Calculated properties

Q: What does HSE06 give for Ga2B2P3Sb [R3m]?
A: The volume is 17.5 Å³ per atom.

Task: estimate the r²SCAN result for Cs2TlIrCl6 [Fm-3m].
Answer: volume 30.7 Å³ per atom

Task: estimate the PBEsol result for In2AlN3 [I-4m2].
Answer: volume 13.6 Å³ per atom

Q: What does HSE06 give for BeZn2Te3 [Imm2]?
A: The volume is 26.6 Å³ per atom.

Task: estimate the r²SCAN result for wurtz-stannite Ag2CdSiS4 (+1.2% biaxial strain parallel to (010)).
Answer: volume 22.5 Å³ per atom

Task: estimate the PBEsol+D3 result for MgCu2SnSe4 [I-4].
Answer: volume 22.9 Å³ per atom

Q: What does WC give for Cs2KRbAu2P2 [Pm]?
A: The volume is 31.0 Å³ per atom.

Task: estimate the HSE06 result for In5N4P [R3m] (P = 20 GPa).
Answer: volume 15.2 Å³ per atom

Q: What does r²SCAN give for ZnIn2 [Cmmm]?
A: The volume is 22.3 Å³ per atom.

Q: What does r²SCAN give for SrLaPTe [R3m]?
A: The volume is 32.4 Å³ per atom.

Task: estimate the HSE06 result for La2AgAuIn2Ga4 [C2].
Answer: volume 22.3 Å³ per atom

Task: estimate the r²SCAN result for LuCdPO [R-3m].
Answer: volume 17.7 Å³ per atom

Q: What does r²SCAN give for CrAlF6 [R-3]?
A: The volume is 11.2 Å³ per atom.

Q: What does r2SCAN+rVV10 give for AlAsSiS [P3m1]?
A: The volume is 22.6 Å³ per atom.

Task: estimate the PBEsol result for Rb4Au4Se2TeS [Imm2] (at 2 GPa).
Answer: volume 29.1 Å³ per atom

Q: What does LDA give for Zn2Ga2Sn2Sb5As [C2]?
A: The volume is 28.4 Å³ per atom.

Q: What does PBEsol give for CdSnSeO6 [P312]?
A: The volume is 12.2 Å³ per atom.

Task: estimate the LDA result for Ti2Al [P-62m].
Answer: volume 15.9 Å³ per atom

Task: estimate the MACE-MPA-0 (machine-learned potential) result for Nb4N5 [I4/m] ([100] axis strained uniaxially by +0.75%).
Answer: volume 11.5 Å³ per atom
In experiments on unstrained Nb4N5 (I4/m), the volume is 11.28 Å³/atom (diffraction).

Task: estimate the HSE06 result for chalcopyrite CuBSe2 [I-42d] ([001] axis strained uniaxially by -4.5%).
Answer: volume 16.7 Å³ per atom

Task: estimate the PET-OMat-S (machine-learned potential) result for InGa2P2Sb [Cm].
Answer: volume 25.7 Å³ per atom

Task: estimate the rMS-RPBEl result for face-centered cubic Ir.
Answer: volume 14.0 Å³ per atom
Experiment gives it a volume of 14.15 Å³/atom (diffraction).

Task: estimate the TM result for LiLa2AuO2Se2 [P-4m2] (+2.4% biaxial strain in the (001) plane).
Answer: volume 19.2 Å³ per atom

Q: What does r²SCAN give for rock salt TiC ([001] axis strained uniaxially by -0.75%)?
A: The volume is 10.1 Å³ per atom.
When unstrained TiC (Fm-3m) is measured, the volume is 10.13 Å³/atom (diffraction).